Computed values

Task: estimate the GW (G₀W₀@PBE) result for 2H-CuInO2 (P63/mmc) (+3.6% shear strain between [11-20] and [0001]).
Answer: calculated electronic band gap 1.3 eV

Q: What does PBEsol+D3 give for 2H-CuAlO2 (P63/mmc) (+2.4% biaxial strain in the (0001) plane)?
A: The E(ε) − E(0) is 11.34 meV per atom and the average of the two in-plane principal stresses (tension taken as positive) is 7.470 GPa.

Q: What does PET-OMat-S (machine-learned potential) give for tetragonal GeInSbSe₄ (I-4m2, #119) (remark: without LO-TO splitting)?
A: The highest phonon wavenumber at q = 0 (without LO–TO splitting) is 145 cm-1.

Task: estimate the DFT (PBE) result for orthorhombic tridymite (SiO₂) (C222₁, #20) (+2% uniaxial strain parallel to [010]).
Answer: calculated minimum direct band gap 5.501 eV
Experiment gives unstrained SiO2 (P42/mnm) an optical gap of 8.75 eV (single crystal, 290 K, optical absorption threshold).

Task: estimate the DFT (PBEsol) result for rhombohedral In (R-3m, #166).
Answer: V/N 32 Å^3/atom
In the lab, In (I4/mmm) shows a volume of 25.49 Å³/atom (diffraction).

Q: What does DFT (r2SCAN) give for orthorhombic Mo₃NbC₃Si (Immm, #71)?
A: The heat of formation is 0.3 eV atom⁻¹.

Q: What does vdW-DF-cx give for rhombohedral AgCu₃O₂ (R-3m, #166) (pressurized to 4 GPa)?
A: The V/N is 13 Å^3/atom.

Q: What does DFT (PBE) give for rhombohedral LaCr₂BO₆ (R32, #155) (remark: not the ground state)?
A: The V/N is 11 Å^3/atom.

Q: What does r²SCAN+rVV10 give for tungstenite (WS₂) (P6₃/mmc, #194)?
A: The V/N is 18 Å^3/atom.
Experiment gives it a volume of 17.68 Å³/atom (diffraction).

Task: estimate the DFT (LDA) result for rhombohedral TeO₃ (R-3c, #167) (under biaxial strain of -4.5% in the (0001) plane, other dimensions fixed).
Answer: calculated electronic band gap 1.2 eV
Measurements on unstrained TeO3 (R-3c) find a band gap of 3.1 eV (reanalysis of a published diffuse reflectance spectrum).

Task: estimate the PET-OMat-S (machine-learned potential) result for monoclinic ordered Ge₀.₄₃₇₅Si₀.₅₆₂₅ (Pm, #6) (ε_biax = +2.4% in the (010) plane).
Answer: E(ε) − E(0) 12.95 meV per atom and average of the two in-plane principal stresses (tension taken as positive) 3.844 GPa

Q: What does hybrid DFT (HSE06) give for hexagonal PbVS₃ (P6₃/mmc, #194)?
A: The calculated electronic band gap is 0.0 eV.

Task: estimate the rigid-ion Morse (force field) result for Ba2TiSnO6 (Pmm2) (+0.5% uniaxial strain along [001]) (remark: doubtful).
Answer: E(ε) − E(0) 0.177 meV per atom and axial stress under uniaxial loading (tensile positive) 0.853 GPa

Q: What does DFT (PBE) give for monoclinic RuNiGe₂ (P2₁, #4)?
A: The V/N is 14 Å^3/atom.

Q: What does DFT (r2SCAN) give for SrTi2SnO6 (P4/mmm)?
A: The V/N is 12 Å^3/atom.

Task: estimate the RPBE result for tetragonal Zr₂PtCu (P4/mmm, #123).
Answer: heat of formation -0.5 eV atom⁻¹

Task: estimate the PET-OMat-S (machine-learned potential) result for monoclinic Ga₄Al₂P₃As₃ (Cm, #8).
Answer: V/N 22 Å^3/atom

Q: What does DFT (PBEsol) give for orthorhombic CsCNS (Pnma, #62) (ε_biax = +1% in the (001) plane)?
A: The unit-cell edge length a is 8.011 Å, the cell parameter along the b axis is 6.294 Å, the lattice parameter c is 8.196 Å, the density is 3.070 g cm⁻³, the avg. NN distance r_NN is 1.785 Å and the shortest Cs–neighbor distance in the first coordination shell is 3.124 Å.
Experiment gives CsCNS (Pnma) a = 7.978, b = 6.332, c = 8.332 Å (diffraction, on the paper's own axes). Experiment gives unstrained CsCNS (orthorhombic, Pnma) a density of 2.98 g/cm³.

Task: estimate the PET-OMat-S (machine-learned potential) result for tetragonal ordered Ge₀.₇₅Si₀.₂₅ (P-4m2, #115) (+1.5% [100]/[001] shear strain) (remark: without LO-TO splitting).
Answer: highest phonon wavenumber at q = 0 (without LO–TO splitting) 384 cm-1

Q: What does DFT (PBEsol) give for calcite-type GaBO₃ (remark: doubtful)?
A: The harmonic mean of the directional hole effective masses is 1.381 m0.

Q: What does GFN1-xTB (tight binding) give for orthorhombic Al₃PAs₂ (C222, #21)?
A: The V/N is 22 Å^3/atom.

Q: What does DFT (r2SCAN) give for orthorhombic HfNb₃O₈ (Immm, #71) (pressurized to 12 GPa)?
A: The largest Hf–ligand distance in the first coordination shell is 2.066 Å and the volumetric strain is -4.279 %.

Q: What does PBE+D3(BJ) give for hcp Ag (P63/mmc)?
A: The electronic density of states near the Fermi level (within about 0.2 eV) is 0.290 states/eV per atom and the average band velocity magnitude at E_F is 12.50 10⁵ m/s.

Q: What does DFT (PBEsol) give for Pb2ZrTiO6 (P4mm)?
A: The V/N is 13 Å^3/atom.

Task: estimate the DFT (r2SCAN) result for orthorhombic LiH₂OCl (Cmcm, #63) (under biaxial strain of +1.5% in the (100) plane, other dimensions fixed).
Answer: calculated minimum direct band gap 6.050 eV

Q: What does PBEsol+D3(BJ) give for tetragonal CuCa₂GaSe₄ (I-42m, #121)?
A: The harmonic mean of the directional hole effective masses is 1.825 m0.

Task: estimate the DFT (PBE) result for monoclinic Nd₂Fe₃Si₂ (P2₁/c, #14).
Answer: heat of formation -0.3 eV atom⁻¹

Task: estimate the PBE+SOC result for a two-dimensional structure of MoSnSe₄.
Answer: electronic density of states near the Fermi level (within about 0.2 eV) 0.576 states/eV per atom

Q: What does MACE-MPA-0 (machine-learned potential) give for trigonal SnSi₅C₆ (P3m1, #156) (ε_biax = -1.2% in the (10-10) plane)?
A: The V/N is 11 Å^3/atom.

Task: estimate the DFT (PBE) result for trigonal La₅YO₉ (P3m1, #156).
Answer: unit-cell edge length a 3.904 Å, lattice parameter c 18.42 Å, density 6.336 g cm⁻³, avg. NN distance r_NN 2.404 Å, shortest Y–neighbor distance in the first coordination shell 2.236 Å and largest Y–ligand distance in the first coordination shell 2.305 Å

Q: What does DFT (PBE) give for orthorhombic TaSiGe (F222, #22)?
A: The V/N is 16 Å^3/atom.

Task: estimate the DFT (LDA) result for hexagonal Fe₃TlTe₃ (P6₃/m, #176).
Answer: V/N 21 Å^3/atom
In the lab, it shows a volume of 22.84 Å³/atom (diffraction).